DFT results

* WSeS [P-3m1]: HSE06+D3 calculated band gap Eg 1.12 eV [lab value: WSeS (P3m1): optical gap 1.84 eV (film, 1 layer, photoluminescence band centre)]